Simulation summary

formula & space group & case & method & calculated bandgap energy [eV] & expt. \\
\hline
tetragonal RuO₂ & P4₂/mnm, no. 136 & +1.5% biaxial strain parallel to (110) & HSE06 & 0.00 & unstrained RuO2 (P42/mnm): band gap = 0 eV (a metal, no gap) \\